First-principles data

r²SCAN+rVV10 run on HfMoSe3Te [P3m1] finished: atomic volume = 24 Å3/atom
PBEsol run on klockmannite CuSe [P63/mmc], +2% uniaxial strain along [0001] finished: atomic volume = 20 Å3/atom [lab value: unstrained CuSe (P63/mmc): volume = 19.31 Å³/atom (diffraction)]
MACE-MPA-0 (machine-learned potential) run on Zn4GeSiO8 [I-4] finished: atomic volume = 12 Å3/atom
PBE+U run on SrV4O11 [R-3m] finished: atomic volume = 14 Å3/atom
MACE-MPA-0 (machine-learned potential) run on Si5C4Ge [P3m1] finished: atomic volume = 12 Å3/atom
LDA run on HfMoN2 [P-6m2] finished: atomic volume = 10 Å3/atom
PET-OMat-S (machine-learned potential) run on RhSb3 [Im-3] finished: atomic volume = 26 Å3/atom [lab value: volume = 24.59 Å³/atom (diffraction)]
r2SCAN run on ZrTiTa4Si12 [P2] finished: atomic volume = 15 Å3/atom
PBE run on Fe2TlSb2 [I4cm] finished: atomic volume = 21 Å3/atom
PBE run on alpha-Si3N4 finished: atomic volume = 11 Å3/atom [lab value: volume = 10.49 Å³/atom (diffraction)]
PBE run on Li6Hf2S7 [C2/c] finished: atomic volume = 19 Å3/atom
PET-OMAD-S (machine-learned potential) run on Zr2CN [P4/mmm] finished: atomic volume = 12 Å3/atom
r²SCAN+rVV10 run on HgAs2O6 [P-31m] finished: atomic volume = 11 Å3/atom [lab value: volume = 11.28 Å³/atom (293 K, diffraction)]
PBEsol run on In2AlN3 [P-3m1] finished: atomic volume = 11 Å3/atom
PBEsol run on CsCl-type RhMg [Pm-3m] finished: atomic volume = 15 Å3/atom [lab value: volume = 14.88 Å³/atom (diffraction)]
PBEsol run on HfNbTi2O8 [Cmmm] finished: atomic volume = 11 Å3/atom
PBE run on Bi2O2Se [I4/mmm] finished: atomic volume = 19 Å3/atom [lab value: volume = 18.49 Å³/atom (diffraction)]
PBEsol run on Ti4Ir7Co [C2/m] finished: atomic volume = 15 Å3/atom
PBE run on Ta3NbN4O4 [Cm] finished: atomic volume = 14 Å3/atom
BKS (force field) run on alpha-cristobalite SiO2 [P41212] finished: atomic volume = 13 Å3/atom [lab value: volume = 14.11 Å³/atom (10 K, diffraction)]
MACE-MPA-0 (machine-learned potential) run on NbW3CN3 [Cm] finished: atomic volume = 10 Å3/atom
WC run on CoAg [Pm-3m] finished: atomic volume = 14 Å3/atom
PBEsol run on K2TeOF4 [Cmcm], at 3 GPa finished: atomic volume = 16 Å3/atom [lab value: K2TeOF4 (Cmcm) at ambient pressure: volume = 17.95 Å³/atom (diffraction)]
PBEsol run on Na6SbBi [P-6m2] finished: atomic volume = 30 Å3/atom
MACE-MPA-0+D3(BJ) (machine-learned potential) run on Mg7SiN6 [Ibam], +1.6% equibiaxial strain in (001) finished: atomic volume = 11 Å3/atom
PBE run on ordered Ta0.5Nb0.5P [Imm2] finished: atomic volume = 16 Å3/atom
r2SCAN run on MgCdZn2O4 [P3m1], +0.75% equibiaxial strain in (0001) finished: atomic volume = 13 Å3/atom
r2SCAN run on BaTiGe [P4/nmm], -1.6% equibiaxial strain in (001) finished: atomic volume = 32 Å3/atom
PET-MAD-S 1.6 (machine-learned potential) run on In3AsSb2 [I-4m2], +2.25% equibiaxial strain in (001) finished: atomic volume = 33 Å3/atom
GFN1-xTB (tight binding) run on ordered Zr0.25Ti1.75N [Cm] (remark: doubtful: it relaxed to a cell whose proportions differ from the given one's by over 8%) finished: atomic volume = 12 Å3/atom
r2SCAN run on AgAuBr2 [R-3m] finished: atomic volume = 24 Å3/atom
SevenNet-l3i5 (machine-learned potential) run on Sb2RuFeO6 [Pmm2] (remark: doubtful: it relaxed to a cell whose proportions differ from the given one's by over 8%) finished: atomic volume = 15 Å3/atom